Calculated properties

- ZrVSe₂ (P2₁/m, monoclinic): r²SCAN shear modulus 58 GPa, modulus of elasticity 144 GPa
- MgCoIO6 (P312), compare: mixture: PBEsol V_PBEsol 10.58 Å^3/atom, energy of formation ΔEf (GGA-PBEsol) -1.158 eV/atom
- V₂(PO₄)₂F₃ (I4mm, tetragonal): r2SCAN+U max. atomic moment 0.72 μ_B, saturation magnetization 0.05 T, energy of the lowest non-ferromagnetic order relative to the ferromagnetic state 49 meV per magnetic atom
- TiNi₄P₂ (P4₂/mnm, tetragonal): a learned potential, which relaxed it where DFT didn't volume V from ML-potential-only geometry optimization 11.58 Å^3/atom, formation energy E_f from a purely MLIP-based relaxation -0.705 eV/atom, energy relative to competing phases after MLIP-only relaxation 34 meV atom⁻¹
- delafossite CuScO2 (R-3m): HSE06 computed electronic band gap 3.6 eV [lab value: optical gap 3.88 eV (3-layer polytype, powder, UV-vis absorption spectra)]
- LiBi3O6 (R3): r2SCAN+D4 enthalpy of formation -1.3 eV/atom
- CsAcF4 (R-3m): DD-r2SCANH with spin-orbit coupling computed electronic band gap 10.7 eV
- Tl₂ThCl₆ (I4/mmm, tetragonal): r2SCAN+rVV10 volume 34 Å^3/atom
- FeO(OH) (P31m, trigonal): r2SCAN+U enthalpy of formation -1.5 eV/atom [lab value: FeO(OH) (phase not stated): formation enthalpy -545.59 kJ/mol, or -1.4137 eV/atom (298 K)]
- MgMn₃Te₄ (Pmma, orthorhombic): a study of an altermagnet's splitting in HSE06 (with r2SCAN+rVV10's k-mesh correction) mean AM spin splitting at the HSE06 level 0.113 eV
- BiTh₂O₅ (C2/m, monoclinic): PBE volumetric mass density 9.62 g/cm^3, energy above the lowest-energy combination of other phases 120 meV atom⁻¹, crystal binding energy relative to isolated atoms 6.88 eV/atom, density of states at the Fermi energy 0.15 per eV per atom
- orthorhombic LiO₂, species: O2, start: crystal: r2SCAN+rVV10 (remark: the crystal is unstable) O₂ release energy -0.04 eV per molecule
- HgHfF₆ (P4₂/mcm, tetragonal): HSE06 computed smallest valence-to-conduction band separation at the same k-point 5.62 eV, volumetric mass density 7.23 g/cm^3, energy above the lowest-energy combination of other phases 43 meV atom⁻¹
- PdBi (P63/mmc): r²SCAN occupied Pd d-band width (central 80% of states) 2.92 eV
- Y₂TaReN₆ (C2, monoclinic): r²SCAN enthalpy of formation -1.2 eV/atom
- ThIrAs (F-43m): PBE net spin moment 0.0 μB per atom